Computed values

In experiments on unstrained C10H4Cl5NO2S (P-1), the volume is 15.86 Å³/atom (294 K, diffraction). BEEF-vdW gives C$_{10}$H$_{4}$Cl$_{5}$NO$_{2}$S (P-1) (ε_[001] = -1%, uniaxial) a mean atomic volume of 16.7 Å3/atom.
EAM (force field) gives AuCoCuNi$_{2}$ (P4mm) (+0.8% isotropic strain within the (001) plane) a mean atomic volume of 12.6 Å3/atom.
MACE-MPA-0 (machine-learned potential) gives Cu3VSe2Te2 (I-4m2) a mean atomic volume of 24.5 Å3/atom.
r2SCAN gives Al$_{4}$CuNiRh$_{2}$ (Amm2) (pressurized to 10 GPa) a mean atomic volume of 12.2 Å3/atom.
When C6H5NO3 (P21/m) at ambient pressure is measured, the volume is 9.91 Å³/atom (125 K, diffraction). r2SCAN+D3(BJ)-ATM predicts that C$_{6}$H$_{5}$NO$_{3}$ (P2$_{1}$/m) (pressurized to 1 GPa) has a mean atomic volume of 9.1 Å3/atom.
PBEsol predicts that GePdPt (P6$_{3}$mc) has a mean atomic volume of 15.7 Å3/atom.
MACE-MPA-0 (machine-learned potential) gives BiIn$_{2}$Ni$_{3}$ (P6/mmm) (+0.75% isotropic strain within the (0001) plane) a mean atomic volume of 18.3 Å3/atom.
PBEsol gives Ti8Co7Ir (I4/mmm) (at 8 GPa) a mean atomic volume of 12.5 Å3/atom.
HSE06 predicts that CPb$_{2}$Sc$_{4}$ (I4/mmm) has a mean atomic volume of 21.5 Å3/atom.
PBEsol predicts that Li$_{3}$NbS$_{3}$Se (R3m) has a mean atomic volume of 27.7 Å3/atom.
PBEsol predicts that Sc2VPO8 (I-4m2) (at 6 GPa) has a mean atomic volume of 10.7 Å3/atom.
Measurements on Mn4N (Pm-3m) find a volume of 11.57 Å³/atom (diffraction). SevenNet-l3i5 (machine-learned potential) gives ε-Mn$_{4}$N a mean atomic volume of 10.5 Å3/atom.
As measured, unstrained Ba3In2O6 (I4/mmm) has a volume of 17.29 Å³/atom (diffraction). PET-OMAD-S (machine-learned potential) gives Ba$_{3}$In$_{2}$O$_{6}$ (I4/mmm) (ε_[100] = -1.5%, uniaxial) a mean atomic volume of 17.1 Å3/atom.
PET-OMAD-S (machine-learned potential) predicts that Cd$_{2}$Se$_{3}$Te$_{2}$Zn$_{3}$ (R3m) (pressurized to 0.5 GPa) has a mean atomic volume of 26.6 Å3/atom.
PBEsol predicts that Ti2Ni12Si7 (P-3) has a mean atomic volume of 11.7 Å3/atom.
PBEsol predicts that Pb3HgZnS5 (R3m) has a mean atomic volume of 28.5 Å3/atom.
Measurements on unstrained C14H24N2NiO15P4 (C2/c) find a volume of 9.56 Å³/atom (293 K, diffraction). r2SCAN+rVV10 predicts that C$_{14}$H$_{24}$N$_{2}$NiO$_{15}$P$_{4}$ (C2/c) (+1% isotropic strain within the (001) plane) has a mean atomic volume of 9.2 Å3/atom.
vdW-DF2 predicts that CLaMo$_{2}$Si$_{2}$ (P4/mmm) has a mean atomic volume of 17.5 Å3/atom.
r2SCAN gives Al$_{3}$AsSb$_{2}$ (Cmcm) (ε_[001] = -2.4%, uniaxial) a mean atomic volume of 21.4 Å3/atom.
PBEsol predicts that InB3NP3 (Pm) (at 6 GPa) has a mean atomic volume of 12.3 Å3/atom.
PBEsol predicts that AlBa$_{2}$O$_{6}$W (Fm-3m) has a mean atomic volume of 12.3 Å3/atom.
r2SCAN predicts that C$_{3}$Hf$_{2}$W$_{2}$ (C2/m) has a mean atomic volume of 12.6 Å3/atom.
Measurements on C20H14N2 (P-1) at ambient pressure find a volume of 9.28 Å³/atom (296 K, diffraction). rVV10 predicts that C20H14N2 (P-1) (at 1 GPa) has a mean atomic volume of 8.5 Å3/atom.
HSE06 gives AgAuCu$_{2}$ (P4/mmm) a mean atomic volume of 14.8 Å3/atom.
PET-OMat-S (machine-learned potential) gives Co$_{3}$Fe$_{2}$Pt (P-3m1) (ε_[0001] = -1.2%, uniaxial) a mean atomic volume of 12.1 Å3/atom.
PET-OMat-S (machine-learned potential) gives Hf$_{2}$N (I4$_{1}$/amd) (ε_[110] = +0.8%, uniaxial) a mean atomic volume of 15.8 Å3/atom.
GAM gives Ag$_{2}$Se$_{2}$SnTe (Cmc2$_{1}$) (pressurized to 1.5 GPa) a mean atomic volume of 31.7 Å3/atom.
N12 predicts that Bi2AsS (R-3m) has a mean atomic volume of 25.3 Å3/atom.
HSE06 gives Ti4Rh4Sb3As (P-43m) a mean atomic volume of 18.1 Å3/atom.
PBEsol gives O$_{8}$Ru$_{3}$Ta (C2/m) (pressurized to 5 GPa) a mean atomic volume of 10.5 Å3/atom.
As measured, unstrained KTaO3 (Pm-3m) has a volume of 12.69 Å³/atom (298 K, diffraction). r2SCAN-L predicts that KTaO3 (Pm-3m) (+1% biaxial strain in the (110) plane) has a mean atomic volume of 13.0 Å3/atom.
In experiments on Se (P21/c), the volume is 29.81 Å³/atom (299 K, diffraction). rev-vdW-DF2 gives Se (C2/c) a mean atomic volume of 29.1 Å3/atom.